| formula | space group | theory | result | measured |
|---|---|---|---|---|
| rhombohedral Sr₃B₂S₆ | R3̄c | DFT (r2SCAN) | E_f -1.6 eV/atom | - |
| double perovskite Ca₃WO₆ | - | DFT (r2SCAN) | crystal density 5.18 g/cc; formation energy ΔEcp relative to the most competing phases 8 meV/atom; cohesive energy Ec 6.19 eV/atom | - |
| PtZn7Ge8As12P4 | P1 | hybrid DFT (HSE06) | calculated energy gap 0.0 eV | - |
| monoclinic Mg₂Co₃O₈ | C2/m | DFT (r2SCAN) | calculated energy gap 0.1 eV | - |
| ReOs3 | P63/mmc | DFT (r2SCAN) | crystal density 22.20 g/cc; formation energy ΔEcp relative to the most competing phases -26 meV/atom; cohesive energy Ec 8.07 eV/atom; D(EF) 0.55 per eV per atom | - |
| orthorhombic GaSe | Pnnm | DFT (r2SCAN) | crystal density 4.69 g/cc; formation energy ΔEcp relative to the most competing phases 97 meV/atom; cohesive energy Ec 3.28 eV/atom | GaSe (hexagonal): density = 5.03 g/cm³ (300 K) |
| trigonal CaZn₂As₂ | P3̄m1 | DFT (r2SCAN) | crystal density 5.12 g/cc; formation energy ΔEcp relative to the most competing phases -95 meV/atom; cohesive energy Ec 2.96 eV/atom | density = 5.06 g/cm³ (CaAl2Si2 type, X-ray density, X-ray diffraction) |
| cubic ordered In₀.₇₅Al₀.₂₅P | P4̄3m | r2SCAN+rVV10 | crystal density 4.27 g/cc; formation energy ΔEcp relative to the most competing phases 9 meV/atom; cohesive energy Ec 3.68 eV/atom | - |
| monoclinic Cs₃SbI(001) slab | C2/m | the study of adsorption in HSE06+D4 (starting from r2SCAN+rVV10's structures) | adsorption energy E_ads of CO calculated using HSE06 with the D4 dispersion correction -0.18 eV | - |
| monoclinic Ga₂S₃ | C2/c | hybrid DFT (HSE06) | calculated minimum direct band gap 1.18 eV; calculated band gap with SOC 0.87 eV | Ga2S3 (monoclinic, Cc): band gap = 3.05 eV (single crystal, 300 K, thermoreflectance); Ga2S3 (α, monoclinic, Cc): optical gap = 3.44 eV |
| rhombohedral Y₃IrO₆ | R3̄ | G0W0 with the Bethe-Salpeter equation (from r2SCAN) | calculated optical energy gap from BSE on top of G0W0 2.34 eV; lowest direct exciton energy (G0W0+BSE) 2.34 eV; calculated electron–hole binding energy counted in the optical gap E_opt 1.84 eV | - |
| orthorhombic La₃GaO₆ | Cmc2₁ | DFT (r2SCAN) | bulk modulus B0 124 GPa | - |